Calculated properties

| Formula | Symmetry | Case | observed | Functional | Remark | Result |
|---|---|---|---|---|---|---|
| Tl$_2$ZrF$_6$ | P-3m1 | Cd$_\text{Tl}$, 1 in every 6 substituted | - | HLE17 | - | net spin moment of the cell 1 μB; largest spin moment on one atom 0.418 μB |
| Ti$_3$TaC$_2$N$_2$ | R-3m | - | - | r2SCAN+SOC | doubtful: it includes the strain energy of another functional's geometry | formation energy -1.44 eV/atom |
| MgYPt$_2$(110) surface | P4/mmm | 4.9 Å thick film | - | BLYP | doubtful: it includes the strain energy of another functional's geometry | surface energy 0.82 J/m2 |
| Ag$_2$InGaSe$_2$Te$_2$(100) surface | C2 | 9.3 Å thick film | - | PBEsol | doubtful: the cells may differ in a second way, such as a distortion that only some of them made, so their differences needn't come from the stated change | calculated band gap 1.29 eV |
| CaYPd4Al2 | P-6m2 | (11-20) surface, 4.3 Å film | - | r2SCAN | - | mean distance to the nearest neighbour 2.544 Å; distance between the film's outermost nuclei 2.483 Å; shortest distance between two atoms 2.438 Å |
| BaZn2Sb2 | Pnma | (010) surface, 9.0 Å film | - | LDA | - | ionization energy 3.70 eV |
| Fe$_3$Ga$_2$(10-11) surface | R-3m | 8.3 Å thick film | - | PBEsol | - | density of states within about 0.2 eV of the Fermi level 0.874 states/eV per atom; spin polarisation near the Fermi level -36.67 %; largest spin moment on one atom 2.264 μB |
| Ti$_2$VSi$_3$(010) surface | Amm2 | 9.3 Å thick film | - | r2SCAN | - | mean distance to the nearest neighbour 2.515 Å; distance between the film's outermost nuclei 7.548 Å; shortest distance between two atoms 2.385 Å |
| LaFeAl11 | P-1 | neutral Al vacancy (next to 8 Al and 2 Fe), 26-atom cell | - | PBEsol | - | density of states within about 0.4 eV of the Fermi level 0.470 states/eV per atom |
| Hf$_3$Ti$_2$S$_{10}$ | C2/m | 2D slab, layer number N = 1 | - | r2SCAN+D3(BJ) | - | cleavage energy 0.36 J/m2 |
| YTi$_2$S$_4$I | P4/mmm | - | - | PBEsol | - | lowest optical phonon at the zone centre (negative if imaginary) 40.64 cm⁻¹ |
| La$_6$AuGa | C2/m | Li$_\text{Au}$, 1 in every 4 substituted | - | r2SCAN+SOC | doubtful: the cells may differ in a second way, such as a distortion that only some of them made, so their differences needn't come from the stated change | density of states within about 0.4 eV of the Fermi level 1.153 states/eV per atom |
| VSi2 | I4/mmm | Ge substituting for Si, 1 in 18 | - | r2SCAN | - | lattice constant a 3.127 Å; lattice constant c 7.766 Å; mean distance from the doped site to its 10 nearest neighbours 2.591 Å; change in volume per atom 0.820 % |
| TaRh$_2$(010) surface | Cmmm | 11.9 Å thick film | - | HSE06 | - | work function 4.74 eV |
| MgPb$_3$Sn$_2$Se$_6$ | P3m1 | Vac$_\text{Sn}^{×}$ (site 1 of 2), 36-atom supercell, referenced to the pure elements | - | PET-MAD-S 1.6 (machine-learned potential) | - | formation energy 0.51 eV |
| lacunar spinel V4GaSe8 | F-43m | - | V4GaSe8 (rhombohedral lacunar spinel, R3m): saturation moment per atom = 0.06462 μB (single crystal, in a saturating field, SQUID magnetometry) | r2SCAN | - | net magnetic moment 0.39 μB/atom |
| BaCF | C2/m | (010) surface, 8.7 Å film | - | PBEsol+D3 | doubtful: it includes the strain energy of another functional's geometry | surface energy 0.67 J/m2 |
| BaMg(101) surface | P4/mmm | 12.1 Å thick film | - | rMS-RPBEl | - | work function 2.25 eV |
| Fe$_2$Co$_5$Ni$_5$ | C2/m | Fe$_\text{Ni}^{×}$ (next to 5 Co, 3 Fe and 4 Ni), 36-atom supercell | - | r2SCAN | - | density of states within about 0.4 eV of the Fermi level 0.776 states/eV per atom; spin polarisation near the Fermi level -65.33 %; net spin moment of the cell 57.1 μB; largest spin moment on one atom 3.047 μB |
| YRh$_2$Ga$_2$(100) surface | P4/nmm | 6.3 Å thick film | - | PBEsol | - | surface energy 1.59 J/m2 |
| Ag3PTe4 | Pmn21 | (100) surface, 8.7 Å film | - | GAM | doubtful: it includes the strain energy of another functional's geometry | surface energy 0.14 J/m2 |
| TiRh$_6$Al$_5$ | Cmmm | Vac$_\text{Al}^{×}$ (site 1 of 3), 36-atom supercell | - | r2SCAN-L | - | density of states within about 0.4 eV of the Fermi level 0.323 states/eV per atom |
| WNb$_6$ | C2/m | - | - | PET-MAD-S 1.6 (machine-learned potential) | - | volume 17.8 Å³/atom |
| PtSSe | P-3m1 | - | - | rev-vdW-DF2 | - | density of states within about 0.4 eV of the Fermi level 0.232 states/eV per atom |
| RbIrPoO$_6$ | P312 | - | - | HSE06 | - | net magnetic moment 0.22 μB/atom |
| Zn$_8$Se$_4$Te$_3$S | R3m | - | - | Stillinger-Weber (force field) | - | shear modulus (Hill average) 34.06 GPa; Young's modulus (Hill average) 89.59 GPa; elastic constant C11 138.0 GPa; elastic constant C12 63.33 GPa; elastic constant C13 50.83 GPa; elastic constant C33 124.5 GPa |
| VPd$_{14}$Ga | P4/mmm | Va$_\text{Pd}^{×}$ (site 3 of 5), 32-atom supercell | - | r2SCAN+D3(BJ)-ATM | - | density of states within about 0.4 eV of the Fermi level 1.098 states/eV per atom; spin polarisation near the Fermi level 21.51 %; net spin moment of the cell 1.613 μB; largest spin moment on one atom 1.709 μB |
| K$_4$Ta$_3$BiO$_{12}$ | Im-3m | - | - | PBEsol | doubtful | hole mass (harmonic mean over directions) 1.450 m_e |
| Ti$_2$TaBi(110) surface | P4/mmm | 4.9 Å thick film | - | r2SCAN | - | work function 4.22 eV |
| Pt$_7$Au$_2$ | P-31m | - | - | PBEsol | - | volume 15.4 Å³/atom |
| Ti$_3$AlC | C2/m | Sb$_\text{Ti}$, 1 in every 21 substituted | - | HSE06 | - | substitution energy 4.14 eV |
| FeGe$_2$ | - | slab model of the (100) surface, ~9 Å thick, outermost Ge replaced by Si | - | PBEsol | - | density of states within about 0.2 eV of the Fermi level 0.629 states/eV per atom; spin polarisation near the Fermi level -30.73 %; largest spin moment on one atom 1.531 μB |